Simulation summary

Zr6CoAl2 [P-62m] was studied in PBEsol, where its mean atomic volume equals 19.5 Å³/atom. Within LDA, InAlS3 [P63/mmc, #194] is found to have a unit cell dimension a of 3.909 angstrom and a c-axis lattice parameter of 15.12 angstrom. Within r²SCAN+D3(BJ), MgZnSn2O6 [R3] is found to have a theoretical E_g of 2.53 eV. A (11-20)-oriented surface of NiAl [R-3m, #166] (4.1 Å thick layer) was studied in r2SCAN, where its work function φ equals 4.38 eV. Experimentally, NiAl (CsCl structure (B2), Pm-3m) has a work function of 4.81 eV ((110) face, photoemission low-energy cutoff). F substituting for O (next to 2 Ta) in TaNbO5 [Pm] (1 in 20) was studied in LDA (remark: doubtful: it includes the strain energy of another functional's geometry), where its substitutional energy equals -0.68 eV. Si substituting for Ge in MgGeN2 [P3m1] (1 in 9) was studied in PET-OMat-S (machine-learned potential), where its substitutional energy equals -1.84 eV. CuAu-ordered In0.5Ga0.5P [P-4m2, #115] was studied in GW (G0W0@PBE), where its theoretical E_g equals 1.61 eV. Experimentally, In0.5Ga0.5P (alloy, F-43m) has a band gap of 1.85 eV (direct). Within PBEsol, Ga6Al5InAs3Sb9 [Cm, #8] is found to have a mean atomic volume of 27.7 Å³/atom. Within PBEsol, a (11-20)-oriented surface of 2H-BaMnO3 [P63/mmc, #194] (5.8 Å thick layer) (remark: not the ground state) is found to have an E_vac − E_CBM of 3.53 eV. Within PBEsol, Sr2OsH6 [Fm-3m, #225] is found to have an effective mass of electrons of 0.73 m_0. A neutral P interstitial in Ga10AlInP10As2 [P1] (24-atom cell) was studied in PBE, where its theoretical largest energy gap near the Fermi level equals 0.366 eV and its theoretical energy of the lowest unoccupied state relative to the highest occupied state equals 0.000 eV. Within PBEsol+D3(BJ), a (010)-oriented surface of Cd3SeTe2 [Imm2, #44] (20.2 Å thick layer) (remark: doubtful: it includes the strain energy of another functional's geometry) is found to have a surface energy σ of 0.54 J m-2. A neutral Se-on-As antisite in Tl3AsSe3 [R3m] (28-atom cell) was studied in PBE0, where its theoretical energy of the lowest unoccupied state relative to the highest occupied state equals 1.103 eV and its maximum site-projected spin moment equals 0.123 μB. The (11-20) surface of Sr2Ag2AsPb [P-6m2] (9.4 Å film) was studied in PBE+D3(BJ), where its work function φ equals 3.71 eV. Within SCAN, a (11-20)-oriented surface of hexagonal-diamond Ge [P63/mmc, #194] (H-capped slab of thickness 4.1 Å) is found to have a theoretical E_g of 2.90 eV. Within PBEsol, HfTiBN [R3m, #160] is found to have an average DOS within approximately ±0.4 eV of the Fermi level of 0.251 states/eV per atom. A (110)-cut slab of MnCoAl2 (thickness ≈ 8 Å, Sn substituted for the outermost Al) was studied in PBEsol, where its ⟨d_NN⟩ equals 2.465 angstrom, its vertical height h between the lowest and highest atoms equals 6.828 angstrom and its distance from a substituted site to the nearest host atom in the film equals 2.514 angstrom. Within PBE, a (11-20)-oriented surface of LiNbO3-type LiTaO3 (7.7 Å thick layer) is found to have a valence band maximum below the vacuum level of 6.88 eV. Within PBE, ZrCoNiSi2 [I-4m2] is found to have an average DOS within approximately ±0.4 eV of the Fermi level of 0.651 states/eV per atom, a spin polarization ratio near the Fermi energy of 2.59 % and a maximum site-projected spin moment of 0.388 μB. An Al_Ru⁰ center in RuAl2 [I4/mmm, #139] (27-site supercell, μ_Ru at the Ru-rich limit) was studied in r2SCAN, where its formation energy equals 4.09 eV. Within HSE06@PBE, a (001)-oriented surface of wolframite-type ZnWO4 (12.3 Å thick layer) is found to have a valence band maximum below the vacuum level of 8.96 eV. Within PBEsol, a Sn_Sb center in zinc-blende GaSb (1 out of 16) is found to have a unit cell dimension a of 6.108 angstrom, an average distance from the impurity site to the 4 nearest atoms of 2.604 angstrom and a relative variation of the volume per atom of -0.217 %. Within PBE, a Be_Ni⁰ center (12-fold site) in BeNi3Al2 [Cmmm, #65] (24-atom simulation cell, with respect to the elemental phases) is found to have a formation energy of 1.14 eV. A V_S⁰ center (next to 3 W) in ordered W0.5Mo0.5S2 [P-6m2, #187] (referenced to the elemental phases, 24 atoms per supercell, biaxial ε_∥ = +2.25% in (0001)) was studied in optB88-vdW, where its formation energy equals 3.60 eV. Within PBE, a neutral Hf vacancy in a sheet of Hf2ZrS6 (36-atom cell, from the pure elements) (remark: doubtful: it includes the strain energy of another functional's geometry) is found to have a formation energy of 9.35 eV. A (11-20)-oriented surface of ordered Cd0.5Zn0.5Te [R3m, #160] (6.8 Å thick layer) was studied in PBEsol+D3(BJ), where its E_vac − E_CBM equals 3.80 eV. Within PBE, a Sn_Sb center in ordered AlAs0.5Sb0.5 [R3m, #160] (1 out of 7) is found to have a unit cell dimension a of 4.210 angstrom, a c-axis lattice parameter of 20.96 angstrom, an average distance from the impurity site to the 4 nearest atoms of 2.633 angstrom and a relative variation of the volume per atom of -0.035 %. A V_Si⁰ center (site 2 of 5) in ordered Si2.5Ge0.5N4 [Pm, #6] (28 atoms per supercell) was studied in PBEsol (remark: doubtful: the cell isn't fully relaxed), where its total spin moment m_s of the cell equals 3.834 μB and its maximum site-projected spin moment equals 0.680 μB. A sheet of BAs [P63/mmc] (3 layers) was studied in rev-vdW-DF2, where its ⟨d_NN⟩ equals 1.956 angstrom and its mean layer spacing equals 3.697 angstrom. Within PBE, a V_Ge⁰ center (4-fold site) in ordered Ge1.5Si1.5N4 [Imm2, #44] (28 atoms per supercell) is found to have a theoretical energy of the lowest unoccupied state relative to the highest occupied state of 0.000 eV. Within MACE-MPA-0+D3(BJ) (machine-learned potential), alpha-Ga2O3 [R-3c, #167] is found to have an E_form of -2.08 eV/atom. Measurements on Ga2O3 (C2/m) find a formation enthalpy of -1083.3 kJ/mol (298 K). HfSn2S5Se [Cm, #8] was studied in PET-OMat-S+D3(BJ) (machine-learned potential), where its B_0 equals 37 GPa.